Computed values

compound & space group & case & method & remark & result & experiment \\
\hline
PuPt2 & Fd-3m & - & LDA (VWN) & - & average DOS within approximately ±0.2 eV of the Fermi level 2.703 states/eV per atom; near-EF spin polarization 86.97 %; maximum site-projected spin moment 4.878 μB & - \\
TiNiCu4Al2 & Pmmm, No. 47 & - & v2-sregTM & - & average DOS within approximately ±0.2 eV of the Fermi level 0.589 states/eV per atom & - \\
ordered Bi2Se0.5Te2.5 & Imm2, No. 44 & - & MN12-L & - & theoretical band gap 0.00 eV & - \\
Rb3NiO2 & P42/mnm, No. 136 & spin polarization neglected & LDA & - & theoretical band gap 0.00 eV & - \\
Ta4Rh & I4/m, No. 87 & +3% (001) biaxial strain & BEEF-vdW & - & average DOS within approximately ±0.2 eV of the Fermi level 0.903 states/eV per atom & - \\
CsNa2P & R-3m & on the lattice of CsNa2As & rMGGAC & - & average electron effective mass 0.23 m₀ & - \\
Cd2SiO4 (cadmium orthosilicate) & I4/mmm, No. 139 & - & GGA-PBEsol & - & arithmetic mean of the Voigt and Reuss shear moduli 74.35 GPa; Young's modulus (Voigt–Reuss–Hill average) 197.9 GPa; elastic constant C11 283.9 GPa; elastic constant C12 143.7 GPa; elastic constant C13 157.7 GPa & - \\
Ag9Au & P4/m, No. 83 & - & EAM (force field) & - & arithmetic mean of the Voigt and Reuss shear moduli 31.16 GPa; Young's modulus (Voigt–Reuss–Hill average) 85.01 GPa; elastic constant C11 137.4 GPa; elastic constant C12 81.76 GPa; elastic constant C13 93.36 GPa; elastic constant C33 126.2 GPa & - \\
SnInO4 & I-4m2, No. 119 & - & WC & - & average DOS within approximately ±0.2 eV of the Fermi level 1.161 states/eV per atom & - \\
Fe4Pd4Ni & I4/mmm & - & GGA-PBEsol & - & average DOS within approximately ±0.2 eV of the Fermi level 0.972 states/eV per atom; near-EF spin polarization -69.73 %; maximum site-projected spin moment 2.905 μB & - \\
L10 PdFe & P4/mmm, No. 123 & - & LDA+SOC & not the ground state & theoretical band gap 0.00 eV & - \\
Ba5BiPO2 & Cm, No. 8 & - & HSE & - & average electron effective mass 0.78 m₀ & - \\
gamma-tellurium(IV) oxide & - & uniaxial [001] strain of +2%, laterally clamped & DSH+SOC & doubtful: a control may not isolate what it is meant to, or may not be quite as described & theoretical smallest direct gap 5.499 eV & unstrained TeO2 (alpha-TeO2 (paratellurite), P41212): smallest direct gap = 3.79 eV (powder, diffuse reflectance spectroscopy) \\
Ba3Sr3Pb2SbGe3 & C2 & - & SevenNet-0 (machine-learned potential) & - & ΔHf -0.65 eV/atom & - \\
V5Si3 & I4/mcm & - & r²SCAN & - & elastic constant C33 377.1 GPa; elastic constant C44 109.7 GPa; Voigt-Reuss-Hill Poisson ratio ν_VRH 0.242; longitudinal sound velocity vl (polycrystalline) 8.334 km/s; S-wave velocity of the polycrystalline material 4.863 km/s; Debye temperature from elastic constants 686.0 K & Poisson's ratio = 0.271, longitudinal speed of sound = 7.82 km/s (by ultrasonic measurement), transverse speed of sound = 4.38 km/s (ultrasonic); V5Si3 (I4/mcm): Debye temperature = 345 K (film, Bloch-Grüneisen fit with parallel resistor, resistivity fit) \\
Co2Pt4AuCu & P4mm, No. 99 & +1.5% (110) biaxial strain & r²SCAN & - & V/N 14.3 Å^3/atom & - \\
TaVSi & P4/nmm, No. 129 & - & LDA & - & average DOS within approximately ±0.2 eV of the Fermi level 0.551 states/eV per atom & - \\
TiPtO4 & Immm, No. 71 & - & LDA & doubtful: it includes the strain energy of another functional's geometry & ΔHf -2.20 eV/atom & - \\
Ti2Cu6B & Fm-3m, No. 225 & - & GGA-PBEsol & - & ΔHf 0.12 eV/atom & - \\
RhSn2 & Fddd & - & r²SCAN & - & ΔHf -0.30 eV/atom & - \\
SrMg2Ir4Si4 & I-42m, No. 121 & [100] axis strained uniaxially by -2% & PET-MAD-S 1.6 (machine-learned potential) & - & strain energy 4.478 meV per atom; σ_uniaxial (tensile > 0) -3.932 GPa & - \\
BaCu2O2 & I41/amd, No. 141 & - & GGA-PBEsol & - & V/N 16.0 Å^3/atom & volume = 16.48 Å³/atom (diffraction) \\
Sc2Cu2GeSiSb2 & P-4m2, No. 115 & - & r²SCAN & - & elastic constant C33 88.31 GPa; elastic constant C44 49.09 GPa; Voigt-Reuss-Hill Poisson ratio ν_VRH 0.289; longitudinal sound velocity vl (polycrystalline) 4.675 km/s; S-wave velocity of the polycrystalline material 2.546 km/s; Debye temperature from elastic constants 320.1 K & - \\
La4Rh2Cu3Au & Cm & +2% biaxial strain in the (001) plane, other dimensions held & vdW-DF-C09 & - & average DOS within approximately ±0.2 eV of the Fermi level 0.635 states/eV per atom & - \\